Calculated properties

Formula, Symmetry, expt., Theory, Shear elastic modulus [GPa], Elastic modulus (E) [GPa], Poisson's ratio ν, Density [g cm⁻³], Hydrostatic bulk modulus [GPa], A^U
monoclinic AgFeSi2O6, C2/c, -, r2SCAN+U, 60.8, 159, 0.30, 4.72, 132, 0.28
orthorhombic Rb2CuBr2Cl2, Cmce, -, r2SCAN+rVV10, 7.7, 20.4, 0.32, 3.75, 19.2, 3.4
orthorhombic VWCoIr, Pmmm, -, r²SCAN, 126, 328, 0.30, 15.1, 269, 1.1
orthorhombic BaCaAuSi3, Fmmm, -, r²SCAN, 44.1, 109, 0.24, 5.29, 66.4, 0.99
triclinic NiAsO3, P1, -, r2SCAN+U, 48.7, 126, 0.29, 5.02, 89.4, 0.93
triclinic CuTaO3F, P-1, -, r²SCAN, 46.5, 120, 0.29, 6.90, 66.3, 5.2
monoclinic Ca3YMn4O12, Pm, -, r2SCAN+U, 92.8, 239, 0.29, 4.87, 186, 0.16
rhombohedral Sc6IrO12, R-3, -, r²SCAN, 76.7, 201, 0.31, 5.06, 178, 0.64
hexagonal SrAl2Si2, P63/mmc, "SrAl2Si2 (alpha, trigonal CaAl2Si2-type, P-3m1): bulk modulus = 64 GPa (powder, 300 K, high-pressure synchrotron XRPD)", r²SCAN, 38.9, 96.9, 0.24, 2.90, 62.7, 0.23
orthorhombic W2Rh3B5, Imm2, -, r²SCAN, 166, 418, 0.26, 11.5, 283, 0.11
Ti2Co3In, P-3m1, -, r²SCAN, 90.7, 229, 0.26, 7.83, 159, 0.09
semi-Heusler MnCuSb, -, "bulk modulus = 58.2 GPa (powder, synchrotron XRD in a diamond anvil cell)", r²SCAN, 39.5, 102, 0.30, 7.08, 83.9, 0.27
sillenite Bi12GeO20, -, "shear modulus = 32 GPa, Young's modulus = 82 GPa, Poisson's ratio = 0.28, density = 9.2 g/cm³ (cubic, single crystal), bulk modulus = 63.3 GPa", r²SCAN, 33.1, 84.3, 0.27, 9.10, 62.2, 0.55
rhombohedral Sc3HfZr4N8, R-3m, -, r²SCAN, 176, 427, 0.21, 7.00, 246, 0.05
triclinic C16H18S2, P-1, -, r2SCAN+rVV10, 5.8, 15.0, 0.29, 1.37, 10.9, 2.5
SrLa3In4, P4/mmm, -, r²SCAN, 22.4, 57.8, 0.29, 6.35, 46.1, 2.5